Calculated properties

| crystal | symmetry | case | functional | remark | result | expt. |
|---|---|---|---|---|---|---|
| Ba5 Nb2 O11 | C2/c | - | PBEsol ΔSCF, scaled to measurement | - | estimated E_abs (Ce³⁺, lowest 4f→5d) 3.01 eV | - |
| Fe1 Ni2 Te1 | Amm2 | - | r²SCAN | the magnetic order is undecided | net magnetic moment μ 0.9 μB/atom | - |
| Fe1 Pd4 | C2/m | - | r²SCAN | - | crystallographic density D_x 11.00 g/cm^3; energy relative to the most stable decomposition products 49 meV atom⁻¹; cohesive energy 4.31 eV/atom; density of states at the Fermi energy 0.80 per eV per atom | - |
| Li9 Na2 O30 Rb1 Si12 | C2/m | - | r²SCAN+rVV10 | - | mean atomic volume 12 Å³ per atom | - |
| B1 Ni16 Si7 V6 | Fm-3m | non-spin-polarized | r²SCAN | - | crystallographic density D_x 7.32 g/cm^3; cohesive energy 5.22 eV/atom; density of states at the Fermi energy 0.915 per eV per atom | - |
| orthorhombic ZnGeN2 | Pna21 | - | HSE | - | calculated lowest direct bandgap 3.25 eV; calculated band gap including spin-orbit coupling 3.25 eV | band gap = 3.2 eV |
| Al1 Bi1 Mg2 Mo6 O24 | Pc | - | HSE | - | calculated lowest direct bandgap 3.15 eV | - |
| Al2 Mg1 S4 | P-3m1 | - | HSE06+D3 | - | calculated lowest direct bandgap 3.37 eV; crystallographic density D_x 2.48 g/cm^3 | Al2 Mg1 S4 (Pnma): band gap = 4.33 eV (single crystal, 13 K, optical absorption) |
| Nd6 O7 Se2 | P-3m1 | - | r²SCAN | - | ΔH_f -3.4 eV/atom | - |
| N3 O2 Ti8(20-1) slab | C2/m | - | the study of adsorption in HSE06+D4 (starting from r²SCAN's structures) | - | H adsorption energy (HSE06+D4) -1.05 eV | - |
| Cs1 Cu2 S4 Ta1 | Ama2 | - | HSE | - | calculated VBM–CBM gap 3.2 eV | - |
| Ca1 In1 N3 Sc4 | Cmcm | - | r²SCAN | - | ΔH_f -1.5 eV/atom | - |
| O7 Ta2 Zr1 | Cm | - | r²SCAN | - | STH level depth 2.33 eV; self-trapping energy E_ST of a hole 0.93 eV | - |
| AgSnF5 | C2/c | - | HSE | - | calculated lowest direct bandgap 3.27 eV | - |
| Au3 Cu1 Ti4 | Pmm2 | - | GGA-PBEsol | - | bulk modulus B_0 152 GPa | - |
| Ba1 K1 Mo1 O6 Sc1 | P4/nmm | - | TASK | - | excess of the minimum direct energy gap over E_g (DFT, TASK functional) 0.00 eV | - |